Within r2SCAN, nickel monosilicide (#59) is found to have a mean atomic volume of 11.3 A^3/atom. As measured, NiSi (Pnma) has a volume of 12.09 Å³/atom (diffraction).
Within AFQMC, disodium oxide (#166) is found to have a cohesive energy of 2.959 eV per atom. Experiment gives Na2O (Fm-3m) a cohesive energy of 3.03 eV per atom (heats of formation).
Within PBEsol+DMFT, Fe3Co4 (R3) is found to have a largest lasting magnetic moment of any d shell in the paramagnetic regime of 1.795 μ_B, a max. instantaneous d moment of 2.391 μ_B and a quasiparticle mass renormalisation of 3.111.
intermetallic CoNiCu₅ (#8) was studied in PET-OMat-S (machine-learned potential), where its lowest zone-center optical phonon frequency (negative if imaginary) equals 112.8 cm^-1.
Within r2SCAN, CoAgCu3 (R3m) (-2% biaxial strain in the (0001) plane) is found to have a strain perpendicular to the (0001) plane of 1.393 %.
Within TASK, HfZrN₂O (#107) (on the lattice of HfTiN2O) is found to have a calculated direct gap Eg,dir of 2.859 eV.
Within LDA, VTi2S2Se4 (P3m1) is found to have an average DOS within approximately ±0.2 eV of the Fermi level of 0.458 states/eV per atom, a DOS spin polarization near EF of -33.22 % and a maximum spin magnetic moment on a single atom of 0.678 μ_B.
K2ZrCl4Br2 (I4/m) was studied in PBEsol, where its Hill shear modulus equals 5.63 GPa, its modulus of elasticity (Hill average) equals 14.44 GPa, its second-order elastic constant C11 equals 17.81 GPa, its second-order elastic constant C12 equals 4.68 GPa and its second-order elastic constant C13 equals 8.72 GPa.
Within r2SCAN, NaSr2Fe2N3 (C2/c) (-1.5% uniaxial strain along [100]) is found to have an electron effective mass m* of 1.45 m_e.
intermetallic Ti₅CrMn₆ (#71) was studied in r2SCAN, where its crystallographic density Dx equals 6.818 g/cm3, its avg. NN distance rNN equals 2.494 Å, its length of lattice vector a equals 4.153 Å, its lattice constant b equals 5.870 Å, its c equals 12.41 Å and its ⟨d⟩ from the Ti site to its 8 NNs equals 2.551 Å.
Within HSE06, W₂VTe₄Se₂ (#156) (remark: doubtful: it includes the strain energy of another functional's geometry) is found to have an E_form of -0.36 eV per atom.
Within RPA@r²SCAN, YWN₃ (yttrium tungsten nitride) (#161) is found to have an E_form of -1.02 eV per atom.
intermetallic Zr₆SnBi₂ (#189) was studied in HSE06 (remark: without LO-TO splitting), where its maximum zone-center phonon frequency (no LO-TO splitting) equals 256 cm^-1.
Cs₂RbAsF₆ (#225) was studied in PBEsol, where its VRH Poisson's ratio equals 0.345, its polycrystalline longitudinal sound velocity equals 3.382 km s⁻¹, its polycrystalline shear wave velocity equals 1.644 km s⁻¹ and its Debye temperature derived from elastic moduli equals 200.3 K.
Within HSE06, CsNiRhCl₆ (cesium nickel rhodium chloride) (#162) is found to have a net magnetic moment μ of 0.22 μ_B/atom.
intermetallic TaPdAg (#107) was studied in rSCAN, where its mean atomic volume equals 16.4 A^3/atom.
zinc hexafluorozirconate (#163) was studied in LDA (remark: doubtful: it includes the strain energy of another functional's geometry), where its E_form equals -3.40 eV per atom.
bismuth oxyselenide (#139) (-1.6% uniaxial strain along [100]) was studied in revPBE0, where its calculated direct gap Eg,dir equals 2.869 eV.
Hf4NbN4 (I4/m) was studied in r2SCAN, where its bulk modulus equals 254 GPa.
La₃YLu₂O₉ (lanthanum yttrium lutetium oxide) (#156) was studied in PBEsol, where its electron effective mass m* equals 1.95 m_e.
BaScAuTe3 (Cmcm) was studied in r²SCAN+SOC (remark: doubtful: it includes the strain energy of another functional's geometry), where its E_form equals -1.31 eV per atom.
ordered Hg₀.₂₅Zn₀.₇₅S (#156) (+1% biaxial strain in the (0001) plane) was studied in GLLB-SC, where its calculated direct gap Eg,dir equals 1.900 eV.
Within HSE06, Li₅PSe (#123) (on the lattice of Li5PS) is found to have an electron effective mass m* of 0.45 m_e.
intermetallic MgZrIrRh (#111) was studied in PBEsol, where its lowest zone-center optical phonon frequency (negative if imaginary) equals 94.85 cm^-1.